Simulation summary

[LDA] PdGaO₂ (R-3m): calculated band gap = 0.00 eV
[SOGGA] PuPt₂Si₂(100) (P4/nmm), 8.4 Å thick film (remark: not the ground state): calculated band gap = 0.00 eV
[PBEsol] MgPdGa(010) (Pnma), 8.3 Å thick film: calculated band gap = 0.00 eV
[r2SCAN+SOC] Pd₂AuCu₂(001) (C2/m), 8.6 Å thick film: calculated band gap = 0.00 eV
[optPBE-vdW] YNi₄Sn₆(100) (I-42m), 10.1 Å thick film: calculated band gap = 0.00 eV
[HSE06] lead hafnate(110) (C2/m), 7.5 Å thick film: calculated band gap = 3.91 eV [expt.: bulk PbHfO3 (perovskite, Pbam): band gap 3.4 eV (optical measurement)]
[HSE06] CrSeI (Pmmn), 2D sheet, 3-layer: calculated band gap = 0.97 eV
[SCAN] SrPb₃ (Pm-3m): calculated band gap = 0.00 eV [expt.: band gap 0 eV (a metal, no gap)]
[WC] FePt₂(001) (I4/mmm), 17.0 Å thick film: calculated band gap = 0.00 eV
[DD-RSH-CAM] Ca3MgMo4O16 (C2): calculated band gap = 5.27 eV
[HSE06] Mn3FeB2C2 (Pm): calculated band gap = 0.00 eV
[HSE06] Ti5Te4 (I4/m), (110) surface, 21.4 Å film: calculated band gap = 0.00 eV